formula & symmetry & system & functional & remark & calculated smallest direct gap [eV] & observed \\
\hline
3C-SiC & F$\bar{4}$3m, #216 & uniaxial [110] strain of +2% & LDA (VWN) & - & 4.336 & unstrained SiC (cubic, F-43m): smallest direct gap = 6.0 eV (300 K) \\
In$_{2}$O$_{3}$ & P$\bar{3}$m1, #164 & - & PBE0 & - & 2.652 & In2O3 (cubic, Ia-3): band gap = 2.8 eV \\
BaSrTi2O6 & Pm & +1.6% biaxial strain in the (100) plane & revPBE & - & 2.379 & BaSrTi2O6 (alloy, Pm-3m): smallest direct gap = 3.96 eV (film, optical transmittance) \\
HfSiC2 & P63mc & +1.6% biaxial strain in the (0001) plane & GW (G0W0 from PBE) & - & 1.530 & - \\
SbAlSe2Te & R3m & - & HSE03 & - & 0.470 & - \\
GaAl2N3 & Cm & Cm order with 50% unlike pairs & GGA-PBEsol & - & 3.314 & GaAl2N3 (alloy, P63mc): band gap = 4.87 eV (film, optical transmittance and reflectance) \\
GeSiO$_{4}$ & C2, #5 & -3% isotropic strain within the (001) plane & DFT-LDA & - & 4.317 & - \\
NaInS$_{2}$ & R$\bar{3}$m, #166 & - & HSE06@PBE & - & 3.018 & - \\
InGaN2 & P3m1 & - & GW (G0W0 from PBE) & - & 0.757 & In0.5Ga0.5N (alloy, wurtzite, P63mc): band gap = 1.75 eV (film, 295 K, optical absorption) \\
epsilon-FeSi & P213 & +2% biaxial strain in the (111) plane, other dimensions held & GW (G0W0 from PBE) & doubtful: the step to a band edge, which was taken from another method's bands, may not hold here & 0.188 & unstrained FeSi (cubic FeSi (B20), P213): smallest direct gap = 0.07 eV (single crystal, 7 K, spectroscopic ellipsometry) \\
Mg$_{2}$Cd$_{2}$HgSe$_{5}$ & R3m, #160 & constrained to the Mg$_{2}$Cd$_{2}$HgS$_{5}$ lattice & PBE+D3(BJ) & - & 0.747 & - \\
BeMg3O4 & I-42m & - & WC & - & 3.747 & - \\